Calculated properties

We ran DFT (r2SCAN) on Mn2FeSi (space group Fm-3m) (remark: not the ground state; doubtful) and found that its volume is 12.1 Å³ per atom.

We ran PBE+D3(BJ) on FePSe3 (space group R-3) (remark: doubtful) and found that its volume is 18.7 Å³ per atom. When FePSe3 (R3) is measured, the volume is 22.43 Å³/atom (diffraction).

We ran SevenNet-l3i5 (machine-learned potential) on HfO<sub>6</sub>Pb<sub>2</sub>Ti (space group Pmm2) and found that its volume is 13.9 Å³ per atom.

When B<sub>2</sub>NP (space group Pmm2) is calculated with PBE+D3(BJ), the volume is 12.0 Å³ per atom.

We ran DFT (PBE) on CN<sub>3</sub>Ta<sub>2</sub>W<sub>2</sub> (space group P4/mmm) (at 8 GPa) and found that its volume is 10.4 Å³ per atom.

We ran DFT (LDA) on B2 AlRu (space group Pm-3m) and found that its volume is 12.9 Å³ per atom. Measurements on it find a volume of 13.39 Å³/atom (diffraction).

When B31 NiSi is calculated with DFT (LDA), the volume is 11.5 Å³ per atom. Experiment gives it a volume of 12.15 Å³/atom (diffraction).

We ran DFT (PBE) on HfMoN<sub>2</sub> (space group P-6m2) (+1% biaxial strain in the (0001) plane) and found that its volume is 11.0 Å³ per atom.

When AuCa<sub>2</sub>O<sub>4</sub>Sc (space group P4/mmm) is calculated with MACE-MPA-0 (machine-learned potential), the volume is 14.1 Å³ per atom.

When Ruddlesden-Popper O<sub>4</sub>SnSr<sub>2</sub> (space group I4/mmm) (-1% biaxial strain in the (001) plane) is calculated with DFT (PBEsol), the volume is 14.6 Å³ per atom.

We ran PET-OMat-S (machine-learned potential) on In2ScAlO6 (space group P4/mmm) (at 10 GPa) and found that its volume is 11.1 Å³ per atom.

We ran DFT (LDA) on F<sub>2</sub>NbTe (space group P4/mmm) (+2.4% biaxial strain in the (001) plane) and found that its volume is 22.1 Å³ per atom.

When CuW2O6 (space group Fm-3m) is calculated with PET-OMAD-S (machine-learned potential), the volume is 12.5 Å³ per atom.

When C<sub>5</sub>NbTa<sub>2</sub>Ti<sub>2</sub> (space group R3m) is calculated with DFT (LDA), the volume is 10.4 Å³ per atom.

We ran revPBE on rock-salt CTa (space group Fm-3m) (-1.5% uniaxial strain along [001]) and found that its volume is 11.2 Å³ per atom. When unstrained CTa (Fm-3m) is measured, the volume is 11.04 Å³/atom (diffraction).

When SiSn (space group Pmm2) is calculated with DFT (r2SCAN), the volume is 26.9 Å³ per atom.

We ran rev-vdW-DF2 on GeSiCSn (space group Pmm2) (at 16 GPa) and found that its volume is 16.2 Å³ per atom.

When GeRu<sub>4</sub>Si<sub>3</sub> (space group R3) (+1.2% biaxial strain in the (11-20) plane) is calculated with DFT (PBEsol), the volume is 13.4 Å³ per atom.

We ran PBE+U on Lu<sub>3</sub>Mn<sub>2</sub>O<sub>7</sub> (space group I4/mmm) and found that its volume is 12.1 Å³ per atom.

When CuRh (space group P-6m2) is calculated with DFT (PBE), the volume is 13.5 Å³ per atom.

When InN<sub>2</sub>Sc (space group P4/mmm) is calculated with DFT (PBEsol), the volume is 11.9 Å³ per atom.

We ran MACE-MPA-0 (machine-learned potential) on BiCa<sub>2</sub>NbO<sub>6</sub> (space group P4/mmm) and found that its volume is 15.2 Å³ per atom.

When AlN<sub>2</sub>Y (space group R-3m) is calculated with DFT (PBE), the volume is 11.6 Å³ per atom.

When CaGe<sub>2</sub>Ni<sub>2</sub> (space group I4/mmm) is calculated with DFT (PBEsol), the volume is 16.1 Å³ per atom.